With HSE06 hybrid DFT, we obtain for WRu2Ni in P4/mmm, #123 an atomic volume of 13.1 Å³/atom. With r²SCAN+D3(BJ), we obtain for ZrAs2O6F2 in P-3m1, #164 (at 2 GPa) an atomic volume of 13.0 Å³/atom. Calculations on SnCd3Se2Te2 in R3m, #160 with rVV10 yield an atomic volume of 27.6 Å³/atom. With r2SCAN meta-GGA, we obtain for La2Pt2Cd in C2/m an atomic volume of 24.1 Å³/atom. Calculations on ordered Sn0.5Ge1.5C in P3m1, #156 (at 5 GPa) with r2SCAN meta-GGA yield an atomic volume of 16.2 Å³/atom. With r2SCAN meta-GGA, we obtain for MnCaSe2 in R-3m (remark: not the ground state) an atomic volume of 23.0 Å³/atom. Calculations on cubic CaSiO3 perovskite in Pm-3m (+1% uniaxial strain along [001]) with HSE06 hybrid DFT yield an atomic volume of 9.1 Å³/atom. As measured, unstrained CaSiO3 (P-1) has a volume of 13.23 Å³/atom (diffraction). With DFT-LDA, we obtain for PbS2 in I4/mcm an atomic volume of 22.3 Å³/atom. Calculations on Ir2PtCuAl2 in C2, #5 with AM05 yield an atomic volume of 13.7 Å³/atom. With DFT (PBEsol), we obtain for rhombohedral BaTiO3 in R3m (at 10 GPa) an atomic volume of 11.9 Å³/atom. When BaTiO3 (R3m) at ambient pressure is measured, the volume is 12.84 Å³/atom (diffraction). With PBEsol+D3(BJ), we obtain for BeCd2Te3 in P3m1 (-1.2% biaxial strain in the (0001) plane) an atomic volume of 28.3 Å³/atom. Calculations on orthorhombic lead(II) chloride with DFT (PBEsol) yield an atomic volume of 25.5 Å³/atom. Experiment gives PbCl2 (Pnma) a volume of 25.91 Å³/atom (diffraction).